Simulation summary

We ran DFT (PBE) on FeCo₉ (space group P6̄m2, hexagonal) (at 1.5 gigapascals) and found that its magnetic moment per atom is 1.65 μ_B/atom.
We ran DFT (PBE) on T′-phase neodymium cuprate (sheared by +1.8% between the [100] and [001] axes) and found that its magnetic moment per atom is 0.81 μ_B/atom.
When CuAl2-type CrSb2 (space group I4/mcm) (spins ferromagnetic) is calculated with DFT-LDA, the magnetic moment per atom is 0.69 μ_B/atom. As measured, CrSb2 (I4/mcm) has a saturation moment per atom of 0.4 μB (saturation moment).
When NiFe (space group C2/m) (+0.75% biaxial strain in the (001) plane) is calculated with DFT-LDA, the magnetic moment per atom is 1.64 μ_B/atom. In the lab, unstrained NiFe (alloy, Fm-3m) shows a saturation moment per atom of 1.64 μB (magnetic induction).